{"formula": "In3GaAl3N7", "sg": "R3m", "case": "neutral In vacancy (site 2 of 3), 42-atom cell", "xc": "B3LYP", "computed largest energy gap near the Fermi level [eV]": 0.882, "computed ε(lowest unoccupied) − ε(highest occupied) [eV]": 0.882, "net magnetic moment of the simulation cell (spin only) [μB]": 3, "maximum local spin moment [μB]": 0.661}
{"formula": "stillwellite-type lead borophosphate", "case": "P_i (q = 0), 24-atom cell", "xc": "HSE", "computed largest energy gap near the Fermi level [eV]": 2.229, "computed ε(lowest unoccupied) − ε(highest occupied) [eV]": 2.229, "net magnetic moment of the simulation cell (spin only) [μB]": 1, "maximum local spin moment [μB]": 0.139}
{"formula": "cubic KAt (potassium astatide)", "sg": "Fm-3m, No. 225", "case": "H_i (q = 0), 32-atom cell", "xc": "mBEEF", "computed largest energy gap near the Fermi level [eV]": 1.996, "computed ε(lowest unoccupied) − ε(highest occupied) [eV]": 1.996}
{"formula": "monoclinic Ba2LaCu5S6", "sg": "C2/m, No. 12", "case": "Cl_S (3-fold site), 1 in 12", "xc": "HSE", "computed largest energy gap near the Fermi level [eV]": 1.838, "computed ε(lowest unoccupied) − ε(highest occupied) [eV]": 0.000}
{"formula": "monoclinic In2Ga4As5Sb", "sg": "C2, No. 5", "case": "As_i (q = 0), 24-atom cell", "xc": "HSE", "computed largest energy gap near the Fermi level [eV]": 0.244, "computed ε(lowest unoccupied) − ε(highest occupied) [eV]": 0.000}
{"formula": "HgZnSe2", "sg": "P1", "xc": "B3PW91", "computed largest energy gap near the Fermi level [eV]": 1.069, "computed ε(lowest unoccupied) − ε(highest occupied) [eV]": 1.069}
{"formula": "cubic Th3As4", "sg": "I-43d, No. 220", "case": "Bi_As, 12.5% Bi", "xc": "HSEsol", "computed largest energy gap near the Fermi level [eV]": 0.375, "computed ε(lowest unoccupied) − ε(highest occupied) [eV]": 0.375, "experiment": "undoped Th3As4 (I-43d): band gap = 0.43 eV (experimental value quoted from the Gmelin handbook)"}
{"formula": "tetragonal CdAs2 (cadmium diarsenide)", "sg": "I4122, No. 98", "xc": "HSE", "computed largest energy gap near the Fermi level [eV]": 1.029, "computed ε(lowest unoccupied) − ε(highest occupied) [eV]": 1.029, "experiment": "band gap = 1.0 eV (298 K)"}
{"formula": "monoclinic ordered Mg0.4Cd0.6Se", "sg": "Cm, No. 8", "case": "As_Se (site 1 of 5), 1 in 15", "xc": "HISS", "computed largest energy gap near the Fermi level [eV]": 1.082, "computed ε(lowest unoccupied) − ε(highest occupied) [eV]": 0.985, "net magnetic moment of the simulation cell (spin only) [μB]": 1, "maximum local spin moment [μB]": 0.398}
{"formula": "GeO2", "sg": "Pnma", "xc": "HSE", "computed largest energy gap near the Fermi level [eV]": 4.871, "computed ε(lowest unoccupied) − ε(highest occupied) [eV]": 4.871, "experiment": "GeO2 (rutile, P42/mnm): band gap = 4.68 eV"}
{"formula": "monoclinic ordered Sn0.5Ge0.5Se0.5Te0.5", "sg": "Pm, No. 6", "xc": "HSE", "computed largest energy gap near the Fermi level [eV]": 0.307, "computed ε(lowest unoccupied) − ε(highest occupied) [eV]": 0.307}
{"formula": "trigonal CsSrSbBr6", "sg": "P312, No. 149", "case": "Sb_Br (q = 0), 27-atom cell", "xc": "RS-DDH", "computed largest energy gap near the Fermi level [eV]": 3.251, "computed ε(lowest unoccupied) − ε(highest occupied) [eV]": 3.251, "net magnetic moment of the simulation cell (spin only) [μB]": 2, "maximum local spin moment [μB]": 1.144}
{"formula": "Cs2OsO2Cl4", "sg": "I4/mmm", "case": "S substituting for Cl, 25% S", "xc": "HSE", "computed largest energy gap near the Fermi level [eV]": 1.965, "computed ε(lowest unoccupied) − ε(highest occupied) [eV]": 1.965, "net magnetic moment of the simulation cell (spin only) [μB]": 1, "maximum local spin moment [μB]": 0.446}
{"formula": "cubic Ni2SiO4 (nickel(II) orthosilicate)", "sg": "Fd-3m, No. 227", "case": "Se_Ni, 1 in 8", "xc": "HSE", "computed largest energy gap near the Fermi level [eV]": 2.849, "computed ε(lowest unoccupied) − ε(highest occupied) [eV]": 2.849, "net magnetic moment of the simulation cell (spin only) [μB]": 14, "maximum local spin moment [μB]": 1.758}
{"formula": "trigonal ordered SnS0.5Se1.5", "sg": "P3m1, No. 156", "case": "Sn_S (q = 0) (site 1 of 2), 36-atom cell", "xc": "HSE06+D3(BJ)", "computed largest energy gap near the Fermi level [eV]": 0.529, "computed ε(lowest unoccupied) − ε(highest occupied) [eV]": 0.000}
{"formula": "CaTi2O4-type magnesium aluminum oxide", "xc": "optB88-vdW", "computed largest energy gap near the Fermi level [eV]": 5.468, "computed ε(lowest unoccupied) − ε(highest occupied) [eV]": 5.468}